Calculated properties

According to GGA-PBEsol, CaScTaCu2 (I-4m2) has a lowest optical phonon at the zone centre (negative if imaginary) of 67.88 cm⁻¹, a resistivity from phonons at 300 K (in the basal plane) of 134.0 μΩ cm, a resistivity from phonons at 300 K (along c) of 230.0 μΩ cm, an electron-phonon coupling constant λ of 0.786 and an electrons' mean free path at 300 K of 1.505 nm. At the r²SCAN level, PtS (P42/mmc) (at 6 GPa) shows a change in volume of -3.983 %. According to r²SCAN, Sn3SiGe4 (R3m) has a volume of 27 Å³/atom. According to r²SCAN, LiVPtZn (F-43m) has a density of 9.899 g/cm³, a mean distance to the nearest neighbour of 2.588 Å, a lattice constant a of 5.978 Å and a mean distance from the V site to its 8 nearest neighbours of 2.588 Å. At the r²SCAN level, Ti2RuCu (Fm-3m) shows a lowest optical phonon at the zone centre (negative if imaginary) of 144.2 cm⁻¹, an electron-phonon coupling constant λ of 0.355 and an electrons' mean free path at 300 K of 4.129 nm. According to WC, In3P2 (R-3m) has a density of states within about 0.2 eV of the Fermi level of 0.267 states/eV per atom. At the HSE level, W2Ru2CuAl3 (P4mm) shows a volume of 15 Å³/atom. According to PET-MAD-S 1.6 (machine-learned potential), Rh2Sn3Pb (Fmm2) (remark: without LO-TO splitting) has a highest zone-center phonon frequency of 190 cm-1. When unstrained Fe3Ga (Pm-3m) is measured, the volume is 12.67 Å³/atom (diffraction). At the r²SCAN level, L12 Fe3Ga (+2% biaxial strain in the (001) plane) shows a volume of 12 Å³/atom. At the HSE level, α-CdSO4 (at 8 GPa) shows a calculated smallest direct gap of 6.088 eV. According to GGA-PBEsol, MgZn3O4 (Pm) (remark: doubtful) has a static dielectric constant of 9. At the WC level, Co2Cu2Al (I4/mmm) shows a net magnetic moment of 0.3 μB/atom. At the PBEsol+SOC level, V2PtS4Se2 (P3m1) shows a net magnetic moment of 0.2 μB/atom. Measurements on SnS2 (2H, P-3m1) find a band gap of 2.2 eV (indirect). At the revM06 level, SnS2 (Pbca) shows a calculated band gap of 2.5 eV. According to HSE, FeMn4Ge3 (P4/mmm) has a calculated band gap of 0.0 eV. According to rigid-ion Morse (force field), Ba3Ti2O7 (Fmm2) (-0.75% uniaxial strain along [010]) (remark: doubtful) has a volume of 14 Å³/atom. At the GGA-PBEsol level, Ca2AgInSe4 (I-42m) shows a volume of 31 Å³/atom. According to r²SCAN, Fr2ZnF5 (P4/mmm) (-2% uniaxial strain along [110]) (remark: without LO-TO splitting) has a highest zone-center phonon frequency of 479 cm-1. At the PET-OMAD-S (machine-learned potential) level, BaSn2S3 (I4/mmm) shows a formation energy of -1.0 eV/atom. At the DFT-LDA level, CdB2O4 (Cccm) (remark: doubtful) shows a hole mass (harmonic mean over directions) of 1.628 m_e. According to TPSS, CrB-type ScSi (-3% uniaxial strain along [010], other dimensions held) has a density of states within about 0.2 eV of the Fermi level of 0.514 states/eV per atom and a mean Fermi velocity of 4.365 10⁵ m/s. At the DFT-LDA level, KSeBiS (Cm) shows a formation energy of -0.7 eV/atom. According to MACE-MPA-0 (machine-learned potential), MgAlIn2 (I-4m2) (remark: without LO-TO splitting) has a highest zone-center phonon frequency of 175 cm-1. At the r²SCAN level, Ti4Zr4BiSb3 (Amm2) shows a density of 7.337 g/cm³, a mean distance to the nearest neighbour of 2.820 Å, a lattice constant a of 5.809 Å, a lattice constant b of 5.809 Å, a lattice constant c of 15.16 Å and a mean distance from Bi to its 9 nearest neighbours of 2.981 Å. According to vdW-DF3-opt1, rhombohedral S (R-3) has a lowest optical phonon at the zone centre (negative if imaginary) of 108.0 cm⁻¹. At the CHGNet 0.3.0 (machine-learned potential) level, Cs2MoOBr5 (I4mm) (-3% biaxial strain in the (001) plane) (remark: without LO-TO splitting) shows a highest zone-center phonon frequency of 832 cm-1. According to r²SCAN, Mg4SSe2Te (P-4m2) (-0.8% uniaxial strain along [110]) has a lowest optical phonon at the zone centre (negative if imaginary) of 53.75 cm⁻¹, a mean electronic relative permittivity of 4.375 and a long-wavelength refractive index (mean over directions) of 2.092. According to r²SCAN+D3(BJ)-ATM+SOC, ZrReSi (P-62m) has a formation energy of -0.8 eV/atom. According to HISS, Cu5Si (P-62m) (-3% uniaxial strain along [11-20], other dimensions held) has a calculated band gap of 0.0 eV. At the PET-OMAD-S (machine-learned potential) level, Hf2Zr2CN (Cmmm) shows a formation energy of -1.1 eV/atom. According to r²SCAN, Rb2CrH5 (P4/mmm) (remark: not the ground state; doubtful) has a mean electron effective mass of 0.77 m_e. At the LAK level, FeNi2MgN (P4/mmm) shows a net magnetic moment of 0.6 μB/atom.